According to PBE, vacancy-ordered double perovskite Cs2SnBr6 in Fm-3m has a formation energy of -1.41 eV/atom. According to PBEsol, BiAgEu in P6_3/mmc, No. 194 ((0001) in-plane biaxial strain of +3%) has a net magnetic moment of 2.32 μB/atom. At the r2SCAN level, Nb7ZrN8 in C2/m, No. 12 shows a calculated band gap of 0.00 eV. At the PBE level, NaLaZr2O6 in Pmma (+3.6% biaxial strain in the (010) plane, other dimensions held) (remark: doubtful) shows a hole mass (harmonic mean over directions) of 5.553 m_e. According to PBE, a free-standing 2D crystal of ZnSn3O4 (under an in-plane biaxial strain of +3%) (remark: doubtful) has an ionization energy of 4.90 eV. At the MACE-MPA-0 (machine-learned potential) level, Ni2PtFe in C2/m, No. 12 shows a volume of 12.6 Å³/atom. According to PBE, ordered Hf0.75Zr0.25O2 in Pmm2, No. 25 ((100) in-plane biaxial strain of -1.2%) has an energy relative to the unstrained cell of 3.014 meV/atom and a mean in-plane stress, positive in tension of -3.395 GPa. At the rev-vdW-DF2 level, NiMnP2S6 in C2, No. 5 ((001) in-plane biaxial strain of -1.2%) shows a longest distance from S to its first shell of neighbours of 2.041 Å and a strain normal to the (001) plane of 0.517 %. According to GW (G0W0@PBE), cubic CaCsCl3 (+3% biaxial strain parallel to (110), zero out-of-plane strain) has a calculated smallest direct gap of 7.809 eV. As measured, unstrained SrFCl (P4/nmm) has a volume of 19.74 Å³/atom (diffraction). At the PBEsol level, matlockite-type SrFCl in P4/nmm (+2.4% biaxial strain in the (001) plane) shows a volume of 19.7 Å³/atom. According to PBEsol, B1 CaS has a hole mass (harmonic mean over directions) of 0.486 m_e. According to PW91, Nb2TiN3 in P-3m1, No. 164 has a formation energy of -1.29 eV/atom. According to r²SCAN+D3(BJ), ordered InP0.5Sb0.5 in P3m1, No. 156 (remark: doubtful: it includes the strain energy of another functional's geometry) has a formation energy of -0.23 eV/atom. At the HSE06 level, a free-standing 2D crystal of MoWS2Se2 (remark: doubtful) shows an electron affinity of 3.57 eV. According to revTPSS, CuCo in P6_3/mmc, No. 194 has a density of states within about 0.2 eV of the Fermi level of 0.723 states/eV per atom, a mean Fermi velocity of 4.062 10⁵ m/s, a spin polarisation near the Fermi level of -55.81 % and a largest spin moment on one atom of 1.602 μB. At the PBEsol level, Fe3InO6 in R3, No. 146 shows a volume of 10.5 Å³/atom.